Calculated properties

4H-SiC, +2.4% uniaxial strain along [1-100] by hybrid DFT (HSE06) → calculated VBM–CBM gap 3.0 eV [expt.: unstrained SiC (4H, P63mc): band gap = 3.2 eV (298 K)]
Li₄CoF₇ (space group F4̄3m), +1.5% biaxial strain in the (001) plane by DFT (PBE) (remark: doubtful: the cells may differ in a second way, such as a distortion that only some of them made, so their differences needn't come from the stated change) → calculated minimum direct band gap 0.812 eV
BaCrSb2 (space group I4/mmm), -1.5% uniaxial strain along [001] by DFT (PBE) → electronic DOS in a window of about ±0.2 eV centered on the Fermi energy 0.804 states/eV per atom, largest local spin magnetic moment μ_spin 3.279 Bohr magnetons, E_strain 0.740 meV per atom, uniaxial stress (+ tensile, − compressive) -0.431 GPa
FeCoPt2B4 (space group Pm), -0.8% biaxial strain in the (100) plane by DFT (LDA) → volume 9 Å^3/atom
NiTi₂ (space group Fm3̄m) by DFT (r2SCAN) → E_form 0.1 eV/atom [expt.: NiTi2 (Fd-3m): formation enthalpy = -75.8 kJ/mol, or -0.262 eV per atom (give or take 0.018, by solution calorimetry)]
ScGa2AlO6 (space group Cm) by SevenNet-l3i5 (machine-learned potential) → bulk elastic modulus 150 GPa
Ba2HfZrO6 (space group P4/mmm), at 3 GPa by DFT (PBEsol) → volume 14 Å^3/atom
ZrHfO₄ (space group P2₁/c), -2.25% uniaxial strain along [001] by DFT (PBEsol) → E_strain 3.405 meV per atom, uniaxial stress (+ tensile, − compressive) -3.737 GPa
TaMo3S6Se2 (space group Pm), +2% biaxial strain in the (001) plane by PBE+D3(BJ) → longest S bond length in the first coordination shell 2.446 angstrom, perpendicular strain ε⊥ along the (001) normal -0.603 %
LaCeO₃ (space group P3m1), +2.4% biaxial strain in the (0001) plane, other dimensions held by CHGNet 0.3.0 (machine-learned potential) → E_strain 15.32 meV per atom, avg. in-plane stress (+ = tension) 5.712 GPa
Cu₆SeS₅ (space group P3m1), at 4.5 GPa by DFT (PBE) → calculated VBM–CBM gap 0.0 eV
In₃Al₂P₅ (space group R3m), +2.4% uniaxial strain along [0001] by DFT (PBEsol) → volume 24 Å^3/atom